DFT results

1. trigonal Se in P3121: PBE+D3 (remark: doubtful: it relaxed to a cell whose proportions differ from the given one's by over 8%) theoretical lowest direct bandgap 0.723 eV; vs experimental value: smallest direct gap = 1.95 eV (at an unstated temperature)
2. sodium niobium oxide in Pna21: HSE06@PBE theoretical lowest direct bandgap 4.358 eV; vs experimental value: NaNbO3 (Pbcm): smallest direct gap = 4.45 eV (295 K, spectroscopic ellipsometry)
3. cubic calcium hafnium oxide, at a pressure of 8 GPa: GW (G0W0@LDA) theoretical lowest direct bandgap 5.920 eV
4. Zr3Si3N8 in R3, -0.8% uniaxial strain along [0001]: HSE06@PBE theoretical lowest direct bandgap 3.792 eV
5. Hf2ZrTiS8 in P2/m: DFT-LDA theoretical lowest direct bandgap 0.235 eV
6. orthorhombic indium(II) sulfide, Pnnm starting model: DFT (r2SCAN) (remark: doubtful: it relaxed to a cell whose proportions differ from the given one's by over 8%) theoretical lowest direct bandgap 2.137 eV; vs experimental value: smallest direct gap = 2.58 eV (orthorhombic, single crystal, 10 K, optical absorption)
7. InAl5P6 in Cm: GLLB-SC theoretical lowest direct bandgap 3.108 eV
8. Pb6CdZnSe8 in P2/m, (001) biaxial strain, ε = +1.5%: RPBE theoretical lowest direct bandgap 0.724 eV
9. AlTaO4 in I41md: r2SCAN+rVV10 theoretical lowest direct bandgap 3.155 eV
10. SnSi3C4 in P3m1: PBE0 theoretical lowest direct bandgap 4.320 eV
11. thallium lead triiodide in Pm-3m, at a pressure of 4 GPa: rVV10 theoretical lowest direct bandgap 0.719 eV; vs experimental value: TlPbI3 (Cmcm) at ambient pressure: band gap = 2.17 eV (single crystal, UV-vis-IR absorption spectroscopy)
12. Si3Ge3N8 in R3: HSE06@PBE theoretical lowest direct bandgap 4.430 eV